First-principles data

| formula | symmetry | system | measured | method | remark | result |
|---|---|---|---|---|---|---|
| AgCu2SbTe4 | I-42m | -1.5% biaxial strain in the (110) plane | - | r²SCAN | without LO-TO splitting | highest optical phonon frequency at Γ 178 cm-1 |
| CsRbGeBr4 | I4mm | - | - | GGA-PBEsol | - | bulk elastic modulus 18 GPa |
| AlOs3 | Fm-3m | - | - | revTPSS | - | D(E) averaged from about 0.2 eV below to about 0.2 eV above E_F 1.024 states/eV per atom; average Fermi velocity 2.543 10⁵ m/s |
| ordered AuBr0.5I0.5 | P-42_1m | +1% axial strain in the [110] direction | - | r²SCAN+D3(BJ) | - | elastic strain energy 0.160 meV/atom; uniaxial stress (tension positive) 0.167 GPa |
| GaCuNiLa | R3m | - | - | LDA | doubtful: it includes the strain energy of another functional's geometry | ΔH_f -0.4 eV/atom |
| delafossite CuInO2 | R-3m | - | volume 13.60 Å³/atom (diffraction) | r²SCAN-L | - | atomic volume 14 Å3/atom |
| AlInMgO4 | R3m | - | - | MACE-MPA-0 (machine-learned potential) | - | atomic volume 12 Å3/atom |
| TiTlLiF6 | P312 | - | - | GGA-PBEsol | - | direction-averaged hole mass m_h (harmonic mean) 1.208 m_0; Voigt–Reuss–Hill shear modulus 11.97 GPa; Young's modulus (Voigt–Reuss–Hill average) 31.55 GPa; stiffness matrix element C11 50.05 GPa; stiffness matrix element C12 22.52 GPa |